First-principles data

| Crystal | Symmetry | System | Functional | Remark | Result | experiment |
|---|---|---|---|---|---|---|
| BAlAsSb | Pmm2 | +1.5% uniaxial strain parallel to [010] | PBEsol | - | cell parameter a 3.773 Å; b-axis length 3.894 Å; c-axis length 5.629 Å; density ρ 4.708 g/cm3; nearest-neighbor distance averaged over all atoms 2.289 Å; shortest As nearest-neighbour distance 2.201 Å | - |
| Sc2InN3 | C2/m | (001) in-plane biaxial strain of -2.4% | LDA | - | atomic volume 11.0 Å3/atom | - |
| MgZnO2 | P-6m2 | (10-10) in-plane biaxial strain of -1% | LDA | - | computed lowest direct band-gap energy E_dir 2.100 eV | MgZnO2 (alloy, P63mc): band gap = 4.5 eV (film) |
| B2 HfCo | - | - | LDA | not the ground state; doubtful | N(E) within ~0.2 eV of EF 1.079 states/eV per atom; maximum spin magnetic moment on a single atom 0.000 μB | - |
| B2Al2N3P | Pm | - | HSE06@PBE | - | computed lowest direct band-gap energy E_dir 2.571 eV | - |
| Ru2Co3Ni3 | P4mm | - | MACE-MPA-0 (machine-learned potential) | - | atomic volume 11.7 Å3/atom | - |
| SnGeSeTe | Pm | - | HSE06@PBE | - | computed lowest direct band-gap energy E_dir 0.965 eV | - |
| Pb2CaTa3O9 | P4/mmm | (001) in-plane biaxial strain of +0.5% | PBEsol | - | strain component in the direction normal to (001) -0.266 % | - |
| AlSb | - | - | HSE06 | - | computed energy band gap 1.75 eV | band gap = 1.6 eV (sphalerite, 298 K) |
| Co5Ge2Si3 | P4/mmm | +2.25% biaxial strain in the (001) plane, other dimensions held | PBEsol | - | magnetization M 0.29 Bohr magnetons per atom | - |
| FePt2Ni9 | P4/mmm | (110) in-plane biaxial strain of +1% | PBE | - | magnetization M 0.77 Bohr magnetons per atom | - |
| HfTi3Si4 | Pmn21 | (001) in-plane biaxial strain of -0.5% | PW91 | - | strain energy per atom 0.791 meV per atom; half-trace of the in-plane stress tensor (compression negative) -1.577 GPa | - |
| YAlAs2 | P4/mmm | - | PET-OMat-S (machine-learned potential) | without LO-TO splitting | highest phonon wavenumber at q = 0 (without LO–TO splitting) 226 cm⁻¹ | - |
| Sc3SnN | Pm-3m | - | PBE | without LO-TO splitting | highest phonon wavenumber at q = 0 (without LO–TO splitting) 465 cm⁻¹ | - |
| CdZnS2 | Cm | +0.5% uniaxial strain along [001] | HSE06@PBE | - | computed energy band gap 2.52 eV | - |
| GeSb2STe3 | - | sheet, -3% uniaxial strain in its plane, at right angles to a shortest lattice vector | PBEsol | - | strain energy per atom 5.391 meV per atom; uniaxial membrane stress (negative in compression) -2.654 N/m | - |